Simulation summary

Ni4TiSiO8 [F-43m] / DFT (PBE) / net magnetic moment μ 0.57 μB per atom
B2 NiMn [Pm-3m] / WC / net magnetic moment μ 2.17 μB per atom
(11-20)-oriented Bh-ordered CoPt surface, 8.0 Å thick / DFT (PBEsol) / net magnetic moment μ 1.17 μB per atom
monoclinic HfTiV2O8 [Pm] / PW91 / net magnetic moment μ 0.17 μB per atom
trigonal manganic chloride [P3_212] / rVV10 (remark: not the ground state) / net magnetic moment μ 1.00 μB per atom
(010)-oriented orthorhombic FeCoB surface [Pbcm], 5.0 Å thick / DFT (PBE) / net magnetic moment μ 1.12 μB per atom
VMn2AlO6 [R3] / DFT (PBE) (remark: not the ground state) / net magnetic moment μ 1.00 μB per atom
Heusler Co2MnSi [Fm-3m] / DFT (LDA) / net magnetic moment μ 1.25 μB per atom [experiment: saturation moment per atom = 1.225 μB]
monoclinic Fe2GeSi [P2_1] / DFT (LDA) / net magnetic moment μ 0.51 μB per atom [experiment: FeSi0.5Ge0.5 (alloy, cubic FeSi type, P213): saturation moment per atom = 0.1 μB (polycrystal, 5 K, spontaneous moment, SQUID magnetometry)]
orthorhombic MnNiTiO4 [Imma] / DFT (PBEsol) (remark: not the ground state) / net magnetic moment μ 0.96 μB per atom
(100)-oriented orthorhombic FePtNi surface [Imm2], 6.7 Å thick / DFT (PBE) / net magnetic moment μ 1.36 μB per atom
(110)-oriented chromium(III) vanadate-III surface, 13.9 Å thick / DFT (PBE) / net magnetic moment μ 0.50 μB per atom
bcc Fe [Im-3m], (111) surface, 4.1 Å film / DFT (PBE) / net magnetic moment μ 2.70 μB per atom
hexagonal ferrous telluride / DFT (PBE) / net magnetic moment μ 0.95 μB per atom
Co2FeAl [Fm-3m], (110) surface, 6.0 Å film / DFT (PBE) / net magnetic moment μ 1.21 μB per atom
(100)-oriented orthorhombic FeCoPt surface [Imm2], 5.3 Å thick / RPBE / net magnetic moment μ 1.75 μB per atom